DFT results

Sr2CrWO6 (space group I4/m), (001) surface
functional: r2SCAN meta-GGA
specific surface energy: 1.3 J/m^2

Ru3Pt2 (space group P63/mmc)
functional: r2SCAN meta-GGA
G: 135 GPa
elastic modulus: 353 GPa

aluminium phosphide (space group Pbam), point defect Vac(Al) (q = 0)
functional: r2SCAN meta-GGA
vacancy-induced Δμ_tot: 0.00 μ_B

Ni2Se3 (space group Pbcn)
functional: r2SCAN+rVV10
remark: the magnetic order is undecided
largest atomic magnetic moment: 0.38 μ_B
J_s: 0.00 T
absolute value of the spin polarization at E_F: 0.00 %
FM stabilisation energy against the most favourable competing order: -3 meV per magnetic atom

LaTa3O9 (space group Pmma)
functional: r2SCAN meta-GGA
mean atomic volume: 14 Å3/atom
expt.: LaTa3O9 (Pnma): volume 12.11 Å³/atom (diffraction)

rocksalt titanium monocarbide (space group Fm-3m)
functional: DFT (PBEsol)
bulk modulus: 268 GPa
expt.: bulk modulus 242 GPa (NaCl structure, from elastic constants)

C2N2Se (space group Cmce)
functional: HSE06 hybrid DFT
calculated bandgap energy: 4.8 eV

NaNbS6 (021) surface (space group Cc)
functional: r2SCAN+rVV10
specific surface energy: 0.3 J/m^2

TbFeSi (space group P4/nmm), compare: mixture
functional: PBEsol against the same mixture
E(compound) − E(competing-phase mixture) in PBEsol: -90 meV/atom

Ta6Au2C3 (space group R-3m)
functional: r2SCAN meta-GGA
D_calc: 15.74 g/cm^3
energy above the convex hull of competing phases: 12 meV/atom
cohesive energy per atom: 7.55 eV per atom
density of states at the Fermi level: 0.31 per eV per atom

LaNi2As2 (space group P4/nmm)
functional: r2SCAN meta-GGA
total magnetic moment per atom: 0.0 Bohr magnetons per atom

Cd2In2Se5 (space group R3m)
functional: HSE06 hybrid DFT
calculated minimum direct energy gap: 0.55 eV

Zr7Ni2As8 (space group Pm)
functional: r2SCAN meta-GGA
D_calc: 6.63 g/cm^3
energy above the convex hull of competing phases: 67 meV/atom
cohesive energy per atom: 5.34 eV per atom
density of states at the Fermi level: 0.42 per eV per atom

Rb(HNO3)6(NO3) (space group R3), spin polarisation off
functional: r2SCAN+rVV10
D_calc: 2.11 g/cm^3
cohesive energy per atom: 3.66 eV per atom

TiF6 (space group C2/m)
functional: r2SCAN+rVV10
calculated bandgap energy: 1.3 eV

Cs4TaAsS3 (space group P1)
functional: HSE06+D3
calculated bandgap energy: 2.7 eV

wurtzite-derived β-copper(I) gallium oxide
functional: r2SCAN+rVV10
total magnetic moment per atom: 0.0 Bohr magnetons per atom

B2 RhBe
functional: r2SCAN meta-GGA
bulk modulus: 226 GPa

Hg2SiO4 (space group Fddd)
functional: r2SCAN meta-GGA
formation energy per atom: -1.5 eV per atom

ordered Cd0.5Zn0.5SnN2 (space group I-4), point defect O(N)
functional: derived from HSE06, and from a hydrogen-like model (on r2SCAN+rVV10's band mass), and from the study of a defect (r2SCAN+rVV10, against HSE06's band edges)
defect formation energy of the ionised donor at the conduction band edge: -0.31 eV

NiPtAl2 (111) surface (space group Fm-3m), spin polarisation off
functional: r2SCAN meta-GGA
specific surface energy: 1.6 J/m^2

Gd3YO6 (0001) surface (space group R-3)
functional: r2SCAN meta-GGA
specific surface energy: 1.3 J/m^2

Pt6Ga5Al (space group P-62m)
functional: r2SCAN meta-GGA
formation energy per atom: -0.7 eV per atom

Sb2O(SO4)(TeO3) (space group P-1)
functional: r2SCAN meta-GGA
bulk modulus: 39 GPa

BaSrAlTaO6 (space group P4/nmm), (110) surface
functional: r2SCAN meta-GGA
specific surface energy: 1.4 J/m^2

CoPd4Pt2Cu (space group P4/mmm)
functional: r2SCAN meta-GGA
remark: the magnetic order is undecided
total magnetic moment per atom: 0.4 Bohr magnetons per atom

Sn2SF2 (space group I4/mmm)
functional: r2SCAN+rVV10
formation energy per atom: -1.5 eV per atom

Na13Nb4O17 (space group P-1)
functional: r2SCAN meta-GGA
calculated bandgap energy: 1.5 eV

Co19Ir5 (0001) surface (space group P-6m2)
functional: r2SCAN meta-GGA
r2SCAN-calculated hydrogen adsorption energy ΔE_H: -0.61 eV
r2SCAN-calculated sulfur adsorption energy ΔE_S: -1.93 eV
E_ads(H) − E_ads(S) (r2SCAN): 1.33 eV

CuAl2-type Ta2Ni (space group I4/mcm)
functional: r2SCAN meta-GGA
mean atomic volume: 15 Å3/atom
expt.: volume 15.55 Å³/atom (diffraction)

MgPd8Sb2 (space group Immm)
functional: r2SCAN meta-GGA
total magnetic moment per atom: 0.0 Bohr magnetons per atom

PaNi5 (space group F-43m)
functional: r2SCAN meta-GGA
G: 76 GPa
elastic modulus: 202 GPa